Computed values

YAg4Cd8 (I4/mmm) by r2SCAN+rVV10 -> volume 20.2 Å³ per atom
CaGe2Cl6 (P2_1/c) by HSE06 hybrid DFT -> computed least direct gap 4.97 eV, computed band gap with spin-orbit coupling 4.78 eV
lithium niobate-type MgTiO3 by r2SCAN+U -> volume 10.2 Å³ per atom; vs observed: MgTiO3 (R-3): volume = 10.26 Å³/atom (diffraction)
SrAcRh(001) surface (Pmmn) by r2SCAN meta-GGA -> surface energy 0.25 J/m²